Calculated properties

formula & symmetry & theory & cell volume per atom [Å3/atom] & observed \\
\hline
Sn3Br5Cl & No. 65 & r2SCAN+rVV10 & 35.0 & - \\
SeF & No. 1 & r2SCAN+rVV10 & 18.6 & - \\
RbNiPuS3 & No. 63 & r2SCAN meta-GGA & 24.8 & - \\
DyPS4 & No. 142 & r2SCAN meta-GGA & 22.8 & volume = 22.92 Å³/atom (diffraction) \\
NH4ScAs2O7 & No. 14 & r2SCAN meta-GGA & 11.9 & volume = 11.69 Å³/atom (293 K, diffraction) \\
LaYPTe & R3m & r2SCAN+rVV10 & 28.2 & - \\
HgBeS2 & P-4m2 & r2SCAN meta-GGA & 19.5 & - \\
Sr4Bi2S & No. 64 & r2SCAN+rVV10 & 37.5 & - \\